Calculated properties

tetragonal calcium tungsten oxide; r2SCAN+rVV10; average volume per atom 12.8 Å³/atom; vs measured: volume 13.03 Å³/atom (diffraction)
Ti2WSi2 [P4/mbm]; DFT (PBEsol); average volume per atom 14.4 Å³/atom